Calculated properties

According to DFT (PBEsol), SiGe₂C₂ in #8 (remark: doubtful: it includes the strain energy of another functional's geometry) has an energy of mixing from Si3C2 and Ge3C2 in the Cm structure of 119.4 meV/atom.
At the DFT (PBEsol) level, LiAuAsCl in #59 shows a lattice constant a of 4.755 Å, a lattice constant b of 4.763 Å and a lattice constant c of 6.958 Å.
According to r²SCAN+rVV10, GeSb₂SeTe₃ in #160 has a hole mass (harmonic mean over directions) of 0.093 m_e.
According to DFT (PBEsol), Sr2CuTeO6 in I4/m has a lattice constant a of 5.410 Å and a lattice constant c of 8.553 Å. When it is measured, a = 5.431, c = 8.466 Å (diffraction).
According to DFT (r2SCAN), the (100) surface of Ni2B in I4/mcm (9.9 Å film) has a density of states within about 0.2 eV of the Fermi level of 0.663 states/eV per atom.
According to HSE06@PBE, calcium monosulfide in #166 (under +1.2% of biaxial strain in the (111) plane) has a theoretical widest gap near the Fermi level of 3.567 eV and a theoretical gap between filled and empty levels of 3.567 eV. Experiment gives unstrained CaS (Fm-3m) a band gap of 4.41 eV.
At the PET-MAD-S 1.6 (machine-learned potential) level, a neutral Sn vacancy in a sheet of SnSb2Te4 (28-atom cell, from the pure elements) shows a formation energy of 0.5 eV.
At the DFT (PBE) level, ScAlN₂ in #123 shows a volume of 10 Å³ per atom.
At the r²SCAN+SOC level, NaSrP in #189 shows a formation energy of -1.0 eV per atom.
According to DFT (PBEsol), ScVSi₂ in #31 (remark: doubtful: it includes the strain energy of another functional's geometry) has a formation energy of -0.7 eV per atom.
According to PW91, Ge₃Sn₂SiN₈ in #6 (remark: doubtful: it includes the strain energy of another functional's geometry) has a formation energy of 0.0 eV per atom.
According to DFT (PBE), NaMo₃Se₃(0001) surface in #176 (9.0 Å film) has an ionization potential of 4.5 eV.